Compound; Symmetry; System; expt.; Method; Remark; Result
LaGaGe; P213; -; -; DFT-r2SCAN; -; net magnetization 0.0 μB/atom
RbCoF₄; P4/mbm; -; -; DFT-r2SCAN; -; calculated minimum direct band gap 1.23 eV
TlHg₂GaSe₄; I222; gap: HSE06, wavelength: 589, thickness: 500; -; r²SCAN with independent particles and HSE06's gap, where absorption reaches 1 per μm; by direct transitions alone, 0.73 eV above the indirect gap; E(α = 1 μm⁻¹) 2.53 eV
TaV2O6; P42/mnm; -; -; r²SCAN+rVV10; -; volume per atom 10 Å³ per atom
LiMnF₄; P1; gap: HSE06, wavelength: 589, thickness: 500; -; r²SCAN+U; -; calculated EP at the smallest direct gap 0.00 eV
NaPF6; R-3; -; -; DFT-HSE06; -; calculated minimum direct band gap 9.65 eV
Ag₂Cu₂O₃; I4₁/amd; -; -; DFT-r2SCAN; -; net magnetization 0.0 μB/atom
RbSrCaCl₅; Ima2; -; -; r²SCAN+rVV10; -; calculated band gap Eg 5.7 eV
MgV₃O₆; P1; transition: Curie; -; r²SCAN+U fit to orders, mean field; -; TC^MFA (total-energy mapping) 226 K
RbLiMnO3; P-1; -; -; r²SCAN+U; -; E_form -1.9 eV/atom
FeBrF₂; P4/nmm; -; -; r²SCAN+rVV10; -; volume per atom 19 Å³ per atom
K₂MnO₃; Cmcm; -; -; r²SCAN+U; -; net magnetization 0.0 μB/atom
technetium(III) bromide; C2/c; -; TcBr3 (Pmmn): volume 26.39 Å³/atom (149 K, diffraction); r²SCAN+rVV10; -; volume per atom 26 Å³ per atom
HgSnTeO6; P42nm; -; -; r²SCAN+rVV10; -; B0 163 GPa
RbBiO2; C2/c; -; -; DFT-HSE06; -; "calculated minimum direct band gap 3.18 eV; density ρ 6.14 g cm⁻³"
FeNi₂Si₂; P3̄m1; -; -; DFT-r2SCAN; -; E_form -0.3 eV/atom
NaMnSb; P4/nmm; transition: Néel; -; PBE force theorem, mean field; -; Néel point from molecular-field theory with force-theorem exchange constants 791 K
Ac₂CuTcO₆; P2₁/c; -; -; r²SCAN+rVV10; -; E_form -2.6 eV/atom
Cs₂Cd₃Te₄; P4₂/mcm; -; Cs2Cd3Te4 (phase not stated): band gap 2.5 eV; DFT-HSE06; -; calculated band gap Eg 2.1 eV
MnCuGe; Cmcm; -; -; DFT-r2SCAN; -; "density ρ 7.64 g cm⁻³; cohesion energy 3.73 eV/atom; electronic DOS g(EF) 0.41 per eV per atom"
AgFeCr₄S₈; F4̄3m; -; -; DFT-r2SCAN; -; E_form -0.9 eV/atom
CaCo₂; Fd3̄m; -; -; DFT-PBE; -; "density ρ 5.57 g cm⁻³; E_compound − E_competing phases 108 meV atom⁻¹; cohesion energy 3.88 eV/atom; electronic DOS g(EF) 1.39 per eV per atom"
RbInS₂; I4/mcm; -; -; DFT-HSE06; -; calculated minimum direct band gap 3.25 eV
double perovskite Sr₂ScTaO₆; P2₁/c; -; -; DFT-r2SCAN; -; "O₂ release energy 10.67 eV per molecule; mass loss as O₂ in the first decomposition step 8.0 %"
CoPtS₂Br₂; R3̄m; -; -; r²SCAN+rVV10; -; E_form -0.5 eV/atom
Li2Pd(CO3)2; P-1; -; -; DFT-HSE06; -; volume per atom 11 Å³ per atom
Ca₂CoAlO₅; Ima2; -; -; r²SCAN+U; -; "density ρ 3.90 g cm⁻³; E_compound − E_competing phases 41 meV atom⁻¹"
Li2RaZn2O4; C2/m; -; -; DFT-PBEsol; -; calculated band gap Eg 2.2 eV
YNi₂P₂; I4/mmm; -; -; DFT-r2SCAN; -; "density ρ 6.40 g cm⁻³; E_compound − E_competing phases -9 meV atom⁻¹; cohesion energy 5.13 eV/atom; electronic DOS g(EF) 0.30 per eV per atom"
cubic PbHfO3; Pm-3m; -; -; DFT-r2SCAN; -; "density ρ 10.21 g cm⁻³; E_compound − E_competing phases 61 meV atom⁻¹; cohesion energy 6.26 eV/atom"
YFe₂Ni₂; I4/mmm; -; -; DFT-PBE; -; net magnetization 1.2 μB/atom
CoPt₂Cu; P4/mmm; -; -; DFT-r2SCAN; -; calculated band gap Eg 0.0 eV